DFT results

We ran r2SCAN, against HSE06's band edges on a phosphorus substitutional on sulfur (P$_{\mathrm{S}}$) in orthorhombic K$_{2}$S$_{3}$O$_{6}$ (No. 62) and found that its energy separation between the deepest defect level and the nearest band edge is 1.98 eV, its acceptor level above the VBM is 1.98 eV, its classical energy barrier to non-radiative capture at the defect is 0.61 eV and its E$_{peak}$ of the acceptor emission is 1.78 eV.
We ran G0W0@r2SCAN (with r2SCAN's spin-orbit coupling added) on rhombohedral Ge$_{5}$O(AsO$_{4}$)$_{6}$ (No. 148) and found that its calculated direct QP gap (G₀W₀+SOC) is 6.11 eV and its calculated offset of the smallest direct gap above the band gap in G0W0 with SOC is 0.00 eV.
When the (11-20) surface of LiNi2Ge2 (P-3m1) is calculated with r²SCAN (remark: on (11−20), O next to Li, H to Ni), the H$_{2}$O dissociation barrier relative to the adsorbed molecule at the r2SCAN level is 0.48 eV and the DFT-r2SCAN transition-state energy for bond cleavage in H$_{2}$O is -0.27 eV.
When ZnScGaTiO6 (P-1) is calculated with r²SCAN, the magnetic moment is 0.0 μB per atom.
We ran r²SCAN on monoclinic HfZrO$_{4}$ (hafnium zirconium oxide) (No. 4) and found that its D$_{calc}$ is 8.20 g/cc, its decomposition energy (negative if stable) is 19 meV atom⁻¹ and its cohesive energy E$_{c}$ is 7.66 eV atom⁻¹.
We ran r2SCAN+D4 on trigonal Ga$_{4}$Sb$_{3}$Se$_{4}$ (No. 149) and found that its D$_{calc}$ is 4.89 g/cc and its decomposition energy (negative if stable) is 47 meV atom⁻¹.
When orthorhombic RbCdCl$_{3}$ (rubidium cadmium chloride) (No. 62) is calculated with r2SCAN+rVV10, the mean atomic volume is 27 Å^3/atom. Measurements on it find a volume of 26.90 Å³/atom (diffraction).
When CrSi11O25 (P2) is calculated with r²SCAN, the D$_{calc}$ is 2.30 g/cc, the decomposition energy (negative if stable) is 68 meV atom⁻¹ and the cohesive energy E$_{c}$ is 6.21 eV atom⁻¹.
When orthorhombic RbPbF$_{3}$ (rubidium lead fluoride) (No. 62) is calculated with HSE06, the formation energy from the elements is -2.5 eV atom⁻¹.
When the (001) face of orthorhombic Zr$_{2}$Ge$_{3}$ (zirconium germanide) (No. 59) (slab: large) is calculated with RPBE, the RPBE adsorption energy of H is -0.03 eV, the DFT-RPBE OH adsorption energy is 0.16 eV and the ΔE_H* − ΔE_OH* from RPBE is -0.19 eV.
We ran r2SCAN+rVV10 on orthorhombic KYZnTe$_{3}$ (potassium yttrium zinc telluride) (No. 63) and found that its shear modulus of elasticity is 11 GPa and its E is 28 GPa.
When Cd2Nb2O7 (Ima2) is calculated with r²SCAN, the D$_{calc}$ is 6.16 g/cc, the decomposition energy (negative if stable) is 11 meV atom⁻¹ and the cohesive energy E$_{c}$ is 5.52 eV atom⁻¹. In the lab, Cd2Nb2O7 (cubic, Fd-3m) shows a density of 6.28 g/cm³ (298 K).
We ran r2SCAN+rVV10, against HSE06's band edges on an indium substitutional on tin (In$_{\mathrm{Sn}}$) in trigonal PbSn$_{2}$I$_{6}$ (lead tin iodide) (No. 162) (remark: relaxed again to a c axis 8% shorter than its try's) and found that its donor energy level below the bottom of the conduction band is 1.41 eV, its acceptor level above the VBM is 0.98 eV, its energy separation between the deepest defect level and the nearest band edge is 0.98 eV, its E$_{peak}$ of the acceptor emission is 0.77 eV and its classical energy barrier to non-radiative capture at the defect is 0.23 eV.
When KEuF4 (Pnma) is calculated with r²SCAN, the calculated band-gap energy is 0.9 eV.
We ran r²SCAN on tetragonal DySbTe (No. 129) and found that its D$_{calc}$ is 8.13 g/cc, its decomposition energy (negative if stable) is -44 meV atom⁻¹ and its electronic DOS g(E$_{F}$) is 0.17 per eV per atom.
We ran r²SCAN on MoPt2-type VPt$_{2}$(101) surface and found that its work function φ is 5.0 eV.
We ran derived from a search for surface states (r2SCAN) on orthorhombic ZnGa$_{2}$P$_{2}$S (No. 31) and found that its semi-local surface gap normalised to the bulk value, E$_{g}$,surf/E$_{g}$,bulk is 97 %.
We ran r²SCAN on monoclinic MgSc$_{8}$(SH)$_{6}$Se$_{2}$S$_{8}$ (No. 5) and found that its magnetic moment is 0.0 μB per atom.
When ScZrC (R-3m) is calculated with r²SCAN, the K$_{0}$ is 110 GPa.
When the (110) face of monoclinic NaCu$_{3}$Hf$_{2}$O$_{6}$ (sodium copper hafnium oxide) (No. 12) is calculated with r²SCAN, the surface energy γ is 0.9 J/m^2.
When tetragonal LiHfPd intermetallic (No. 107) is calculated with r²SCAN, the mean atomic volume is 18 Å^3/atom.
We ran r²SCAN on rhombohedral Zn$_{5}$InTe$_{6}$ (zinc indium telluride) (No. 160) and found that its formation energy from the elements is -0.5 eV atom⁻¹.
When the (110) surface of TiPt2 (Immm) is calculated with r²SCAN, the surface energy γ is 1.7 J/m^2.
We ran RPBE on the (001) surface of Cr4GaB4 (Pmmn) (remark: on (001), nearest to Ga) and found that its dissociative adsorption barrier of gas-phase H$_{2}$ (RPBE) is 0.37 eV, its RPBE energy of the H$_{2}$ dissociation transition state relative to the gas-phase molecule and clean surface is 0.37 eV and its RPBE energy of H$_{2}$ fragments coadsorbed on neighboring sites is -0.55 eV.
We ran r2SCAN+rVV10 on the (101) face of orthorhombic Y$_{2}$BeTe$_{4}$ (yttrium beryllium telluride) (No. 62) and found that its surface energy γ is 0.5 J/m^2.
We ran HSE06 on Se33S4 (C2) and found that its calculated E$_{g}$ (direct) is 1.68 eV and its calculated electronic band gap E$_{g}$ with SOC included is 1.65 eV.
We ran derived from a search for surface states (r2SCAN) on CaScAl3O7 (Cc) (remark: a learned potential puts a cut that couldn't be used 0.14 J/m² lower) and found that its semi-local surface gap normalised to the bulk value, E$_{g}$,surf/E$_{g}$,bulk is 61 %.
When hexagonal In$_{2}$O (indium oxide) (No. 186) (without spin polarization) is calculated with r2SCAN+rVV10, the formation energy from the elements is -0.8 eV atom⁻¹.
When KSc5Ir4Au2 (P4/mmm) is calculated with PBEsol, the K$_{0}$ is 110 GPa.
When BaMn3Co8Sn3As2 (P4/mmm) is calculated with r²SCAN, the shear modulus of elasticity is 61 GPa and the E is 154 GPa.
When CaMgCl4 (P2/m) is calculated with r2SCAN+rVV10, the mean atomic volume is 24 Å^3/atom.
When the (121) face of orthorhombic Fe$_{4}$GaB$_{4}$ (iron gallium boride) (No. 71) is calculated with r²SCAN, the surface energy γ is 1.9 J/m^2.